Simulation summary

When In4NP2As (#160) (at a pressure of 6 GPa) is calculated with PBEsol (remark: without LO-TO splitting), the top optical phonon is 520 cm⁻¹. We ran LDA+SOC on SrCaSb (#139) (at a pressure of 6 GPa) (remark: without LO-TO splitting) and found that its top optical phonon is 238 cm⁻¹. When NbRhPtZn (#119) is calculated with SevenNet-0 (machine-learned potential) (remark: without LO-TO splitting), the top optical phonon is 155 cm⁻¹. We ran MACE-MPA-0 (machine-learned potential) on Hf2GeSiO8 (#35) (remark: without LO-TO splitting) and found that its top optical phonon is 829 cm⁻¹. When SrTaPt (#129) is calculated with PBEsol (remark: without LO-TO splitting), the top optical phonon is 187 cm⁻¹. We ran PBEsol on V3Zn6Al2Ga (C2/m) (remark: without LO-TO splitting) and found that its top optical phonon is 354 cm⁻¹. We ran HSE06 on CdHgSe2 (P-4m2) (at 8 GPa) (remark: without LO-TO splitting) and found that its top optical phonon is 221 cm⁻¹. We ran PBEsol on Sc2TeSe3 (#1) (remark: without LO-TO splitting) and found that its top optical phonon is 280 cm⁻¹. We ran PBEsol on MgZn3S2Se2 (#42) (at the lattice parameters of MgCd3S2Se2) (remark: without LO-TO splitting) and found that its top optical phonon is 245 cm⁻¹. Measurements on unstrained SiS2 (bulk chain structure of edge-sharing tetrahedra, Ibam) find a highest zone-centre phonon of 630 cm⁻¹ (Raman). We ran PBEsol on tetragonal SiS2 (under uniaxial strain of -0.5% in the [100] direction) (remark: without LO-TO splitting) and found that its top optical phonon is 542 cm⁻¹. We ran HSE06 on Mn2C (#58) (remark: doubtful; without LO-TO splitting) and found that its top optical phonon is 664 cm⁻¹. When InGaAl2N4 (#111) (+1.6% (110) biaxial strain) is calculated with r²SCAN (remark: without LO-TO splitting), the top optical phonon is 675 cm⁻¹.